First-principles data

| Crystal | Space group | Case | Functional | Remark | Result | lab value |
|---|---|---|---|---|---|---|
| B11 TiAu | P4/nmm | +1.6% uniaxial strain along [001], other dimensions held | DFT (LDA) | - | calculated band-gap energy 0.0 eV | - |
| Ga2ScAlO6 | C2/m, no. 12 | using the Lu2ScAlO6 cell parameters | DFT-r2SCAN | - | CBM effective mass 0.32 m₀ | - |
| V2MnPd9 | P4/mmm, no. 123 | - | DFT-PBEsol | - | elastic stiffness constant C13 162.8 GPa; elastic stiffness constant C33 280.6 GPa; elastic stiffness constant C44 121.2 GPa; largest local magnetic moment (spin contribution) 4.006 μB; Poisson's ratio (Hill) 0.303; longitudinal wave velocity of the polycrystalline aggregate 5.473 km/s | - |
| K3Na2AuO2Te | P-4m2, no. 115 | (001)-plane biaxial strain: -2% | r²SCAN+D4 | - | hole effective mass mh* harmonically averaged over directions 1.429 m₀; energy difference ΔE with respect to the unstrained lattice 4.043 meV/atom; mean in-plane stress (negative in compression) -1.270 GPa | - |
| UGeS | I4/mmm, no. 139 | - | DFT-HSE06 | doubtful | bulk elastic modulus 110 GPa | - |
| Al2Zr2Se3S3 | Pm, no. 6 | - | MACE-MPA-0 (machine-learned potential) | without LO-TO splitting | highest phonon wavenumber at q = 0 (without LO–TO splitting) 312 cm⁻¹ | - |
| TiSeS | P-4m2, no. 115 | - | r²SCAN+D3(BJ) | - | volume 26 Å3/atom | - |
| ScSbSe3 | P2_1/m, no. 11 | (001)-plane biaxial strain: -0.8% | HSE06+D3 | - | volume 26 Å3/atom | - |
| MgHg4S4Se | Imm2, no. 44 | - | DFT-PBEsol | - | bulk elastic modulus 58 GPa | - |
| VSe | P6_3/mmc, no. 194 | (0001)-plane biaxial strain: +1% | DFT-HSE06 | not the ground state | magnetization M 1.5 μ_B/atom | - |
| MgV2O5 | Cmcm | at 12 GPa | DFT-PBEsol | - | hole effective mass mh* harmonically averaged over directions 3.193 m₀ | - |
| Y2MnS4 | Fd-3m, no. 227 | uniaxially strained by +3% along [001], zero transverse strain | DFT-PBEsol | - | CBM effective mass 0.24 m₀ | - |
| Fe2AgGa3 | P4/mmm | on the lattice of Fe2AgAl3 | HSE03 | - | mean density of states in a window of roughly ±0.2 eV centred on EF 0.251 states/eV per atom; spin polarisation near the Fermi level -11.31 %; largest local magnetic moment (spin contribution) 2.485 μB | - |
| ScCuS2O8 | C2/m, no. 12 | - | PBEsol+U | doubtful | CBM effective mass 2.45 m₀ | - |
| Co4RuSi5 | P4/m, no. 83 | - | DFT-PBEsol | - | volume 11 Å3/atom | - |
| C6H28N6S6Pb2 | P-1, no. 2 | - | mBEEF | doubtful | hole effective mass mh* harmonically averaged over directions 2.461 m₀ | - |
| Al5B2N5P2 | R3m | - | SevenNet-l3i5 (machine-learned potential) | doubtful: it includes the strain energy of another functional's geometry | formation enthalpy -0.4 eV atom⁻¹ | - |
| Ag4C4N4Te3S | Pm, no. 6 | (001)-plane biaxial strain: +4.5% | DFT-r2SCAN | doubtful | extinction coefficient at 589 nm 0.021 | - |
| alpha-Ti3C2Si | - | (10-10)-plane biaxial strain: +2% | HSEsol | - | calculated band-gap energy 0.0 eV | unstrained Ti3C2Si (P63/mmc): band gap 0 eV (a metal, no gap) |
| MnRh | Pm-3m | - | BEEF-vdW | - | magnetization M 2.1 μ_B/atom | - |
| Li2TlAsS4 | I-42m, no. 121 | (100)-plane biaxial strain: +1.5% | DFT-r2SCAN | doubtful: two programs disagree under PBEsol | CBM effective mass 0.89 m₀ | - |
| WNi2Si2 | I4/mmm, no. 139 | using the NbNi2Si2 cell parameters | DFT-HSE06 | - | calculated band-gap energy 0.0 eV | - |
| MnFe2PdPt2 | P4mm, no. 99 | - | DFT-PBEsol | not the ground state | speed of sound (shear waves, polycrystal) 2.619 km/s; Debye temperature ΘD from the average sound velocity 364.5 K | - |
| Si9C7 | P3m1, no. 156 | at p = 8 GPa | r²SCAN+rVV10 | - | lattice parameter a 2.814 Å; unit-cell parameter c 24.56 Å; density 3.322 g cm⁻³; mean nearest-neighbour distance 1.866 Å; shortest bond length from C to its first coordination sphere 1.529 Å; maximum distance from C to its first-shell neighbors 1.889 Å | - |
| Y6PdIn2 | P-62m, no. 189 | - | DFT-PBEsol | - | volume 27 Å3/atom | - |
| beta-quartz SiO2 | - | uniaxially strained by +1.6% along [0001], zero transverse strain | DFT-r2SCAN | - | mean nearest-neighbour distance 1.615 Å; shortest bond length from O to its first coordination sphere 1.615 Å; maximum distance from O to its first-shell neighbors 1.615 Å | - |
| NbSnS2Se2 | P-3m1 | - | rev-vdW-DF2 | - | lattice parameter a 3.588 Å; unit-cell parameter c 11.97 Å; density 5.397 g cm⁻³; mean nearest-neighbour distance 2.600 Å | - |
| TaNb2Mo3 | P2/m | -1.5% biaxial strain in the (001) plane | DFT-r2SCAN | - | maximum distance from Mo to its first-shell neighbors 2.880 Å; lattice strain Δd/d0 of the (001) planes 2.283 % | - |
| Sr4N2HBr | R-3m, no. 166 | - | DFT-r2SCAN | - | formation enthalpy -1.2 eV atom⁻¹ | - |
| Hf3IrPdIn3 | P-6, no. 174 | (11-20)-plane biaxial strain: -1% | PET-OMat-S (machine-learned potential) | - | energy difference ΔE with respect to the unstrained lattice 2.116 meV/atom; mean in-plane stress (negative in compression) -1.708 GPa | - |
| FeAl | Pm-3m | +1% uniaxial strain along [110] | DFT (LDA) | - | calculated band-gap energy 0.0 eV | unstrained FeAl (Pm-3m): band gap 0 eV (metallic, no gap) |
| InGaCdO4 | R3m | - | DFT-PBEsol | without LO-TO splitting | highest phonon wavenumber at q = 0 (without LO–TO splitting) 602 cm⁻¹ | - |